{"formula": "Ti-Mo-Co-Ni compound Ti8Mo2CoNi", "sg": "I4/mmm, tetragonal", "xc": "r2SCAN", "atomic volume [Å^3/atom]": 15.3}
{"formula": "2H-AlAgO2", "case": "+1% equibiaxial strain in (0001)", "xc": "r2SCAN", "atomic volume [Å^3/atom]": 11.2, "experiment": "unstrained AlAgO2 (P63/mmc): volume 11.09 Å³/atom (diffraction)"}
{"formula": "magnesium phosphide (MgP2)", "sg": "Pna2_1, orthorhombic", "xc": "PBEsol", "remark": "doubtful: two programs disagree under PBEsol", "atomic volume [Å^3/atom]": 22.9}
{"formula": "Al", "sg": "P6/mmm, hexagonal", "xc": "EAM (force field)", "atomic volume [Å^3/atom]": 17.9, "experiment": "Al (Fm-3m): volume 16.60 Å³/atom (diffraction)"}
{"formula": "Al2In3N3Sb2", "sg": "R3m, rhombohedral", "xc": "PBEsol", "atomic volume [Å^3/atom]": 19.0}
{"formula": "SnAg2BeTe3Se", "sg": "P1, triclinic", "xc": "SOGGA", "atomic volume [Å^3/atom]": 27.5}
{"formula": "Nb-Mo-Cu compound Nb3Mo4Cu", "sg": "I4/mmm, tetragonal", "xc": "HSE12", "atomic volume [Å^3/atom]": 15.9}
{"formula": "Ti-Cu-Ga-Al compound TiCuGaAl", "sg": "Pmmm, orthorhombic", "xc": "LDA", "atomic volume [Å^3/atom]": 13.7}